DFT (PBE) run on SrZrCo4As4 [C2/m], spins alternating (110) planes finished: net magnetization = 0.00 μ_B/atom
DFT (PBE) run on NaFeO2 [C2/m], -1.5% biaxial strain in the (001) plane finished: net magnetization = 0.00 μ_B/atom [measured: unstrained NaFeO2 (R-3m): saturation moment per atom = 1.25 μB (in a saturating field, pulsed-field magnetization to 25 T)]
RPBE run on CoCO3 [R-3c] finished: net magnetization = 0.60 μ_B/atom
WC run on orthorhombic Al2Co3Pt3 [Fmmm], spin-polarized, FM finished: net magnetization = 0.58 μ_B/atom
optB86b-vdW run on Fe3SnGe [R3m] finished: net magnetization = 1.16 μ_B/atom
DFT (r2SCAN) run on trigonal HfLa3Mn5O14 [P321] finished: net magnetization = 0.87 μ_B/atom
PBE+U run on triclinic CrIr3O12Sr4 [P-1] finished: net magnetization = 0.13 μ_B/atom
DFT (PBEsol) run on monoclinic Fe3Ni2 [C2/m], +1.2% equibiaxial strain in (100) finished: net magnetization = 1.76 μ_B/atom [measured: unstrained Fe0.6Ni0.4 (alloy, Fm-3m): saturation moment per atom = 1.8 μB (experimental value quoted from Swartzendruber et al.)]
DFT (r2SCAN) run on trigonal Co5CuNi2 [P3m1], same cell size and shape as Co5Ag2Cu finished: net magnetization = 1.36 μ_B/atom
PBE+U run on eskolaite (chromia) finished: net magnetization = 0.00 μ_B/atom
BLYP run on orthorhombic CrGeTe2 [Pnnm], +1.6% equibiaxial strain in (001) finished: net magnetization = 1.00 μ_B/atom
DFT (r2SCAN) run on trigonal CdCu2GeO4 [P-3m1], same cell size and shape as Cu2PbGeO4 finished: net magnetization = 0.09 μ_B/atom